Crystal & Space group & Case & Theory & Remark & Result & experimental value \\
\hline
HgZn4S4Se & Cm & neutral S vacancy (site 1 of 4), 30-atom cell & r2SCAN+D4 & - & calculated widest gap in the density of states around EF 1.417 eV; calculated E_LUMO − E_HOMO 1.417 eV & - \\
wurtz-stannite copper zinc silicon sulfide & - & Ni_Zn, 1 out of 4 & r²SCAN & doubtful & calculated widest gap in the density of states around EF 1.393 eV & undoped Cu2ZnSiS4 (orthorhombic, wurtzite-derived, Pmn21): band gap = 3.04 eV \\
MgNbRuAl & F-43m & neutral Al-on-Nb antisite, 32-atom cell & r²SCAN & doubtful: the moment doesn't fit the electron count, so bands are partly filled on this k-mesh & calculated widest gap in the density of states around EF 0.363 eV; calculated E_LUMO − E_HOMO 0.000 eV & - \\
In4Ga4Se7Te & P1 & V_In^{0} (site 2 of 4), supercell of 32 atoms & HSE06+D3(BJ) & - & calculated widest gap in the density of states around EF 0.884 eV; calculated E_LUMO − E_HOMO 0.000 eV & - \\
Ba2InTaO6 & Fm-3m & Ca substituting for Ba, 25% Ca & evGW@r2SCAN & - & calculated widest gap in the density of states around EF 6.503 eV; calculated E_LUMO − E_HOMO 6.503 eV & - \\
KNaSr$_2$Cl$_6$ & R3 & rubidium at the potassium position, 1-in-4 replacement & RS-DDH & - & calculated widest gap in the density of states around EF 8.635 eV; calculated E_LUMO − E_HOMO 8.635 eV & - \\
Ca5P3H & P63/mcm & - & N12-SX & - & calculated widest gap in the density of states around EF 1.289 eV; calculated E_LUMO − E_HOMO 1.289 eV & - \\
CdZn4S5 & Cm & Cd_Zn^{0} (site 1 of 4), supercell of 30 atoms & DFT-LDA & - & calculated widest gap in the density of states around EF 1.501 eV; calculated E_LUMO − E_HOMO 1.501 eV & CdZn4S5 (alloy, F-43m): band gap = 3.25 eV (film, 190 nm, optical absorption) \\